Calculated properties

formula	symmetry	system	theory	remark	result	experimental value
antiperovskite PtCr3N	-	-	RPA@r2SCAN	not the ground state; doubtful	ΔH_f -0.38 eV per atom	-
rhombohedral AuSr2As	R3m	-	DFT (LDA)	-	Debye temperature (elastic) 174.6 K	-
RbLiWO4	I-4	-2.4% uniaxial strain along [001]	DFT-PBEsol	-	V/N 18.3 Å^3/atom	-
Sc2MgZn	P4/mmm	-	DFT-PBEsol	-	V/N 20.4 Å^3/atom	-
cubic CuBa4	Pm-3m	-	SevenNet-0 (machine-learned potential)	-	V/N 51.0 Å^3/atom	-
rock-salt CdS	Fm-3m	-0.5% biaxial strain in the (110) plane	DFT-r2SCAN	without LO-TO splitting	highest Γ-point phonon frequency 149 cm-1	CdS (F-43m): highest zone-centre phonon = 246 cm⁻¹ (film, 4.1 nm, 100 K, in situ resonant Raman)
hexagonal SnNb4C2P	P-6m2	cell parameters taken from Nb4GaC2P	DFT-PBEsol	doubtful: the average over energy may be far from the value at the Fermi level itself, and can even change the other way	electronic DOS in a window of about ±0.2 eV centered on the Fermi energy 0.397 states/eV per atom	-
orthorhombic Ga2InB2As5	Imm2	-	DFT-r2SCAN	-	V/N 19.7 Å^3/atom	-
monoclinic Au2KCs3AsP	Pm	(001) biaxial strain, ε_∥ = +2%, ε_⊥ = 0	DFT-r2SCAN	-	mean NN distance 3.033 Å; d_min(Au–first shell) 2.389 Å; longest Au bond length in the first coordination shell 2.516 Å	-
cubic CoMn2Ge	F-43m	-	PBEsol+SOC	doubtful	electronic DOS in a window of about ±0.2 eV centered on the Fermi energy 1.081 states/eV per atom; maximum local spin moment 3.145 μ_B; highest atom-resolved orbital moment m_L in absolute value 0.055 μ_B	-
orthorhombic Ga2B4N3P3	C222	-	PET-OMAD-S (machine-learned potential)	-	ΔH_f -0.31 eV per atom	-
monoclinic Au5Ta	C2/m	-	r2SCAN+SOC	-	V/N 17.5 Å^3/atom	-
hexagonal CaBaOS	P63mc	-	PBEsol+D3(BJ)	without LO-TO splitting	highest Γ-point phonon frequency 565 cm-1	-
In2Ga2BAs5	I-4m2	+3% uniaxial strain along [110]	DFT-HSE06	-	calculated band gap E_g 0.44 eV	-
rhombohedral MgS	R3m	-	DFT-HSE06	-	calculated band gap E_g 4.52 eV	-
rhombohedral Al4In4SbAs7	R3m	-	HISS+SOC	-	V/N 25.9 Å^3/atom	-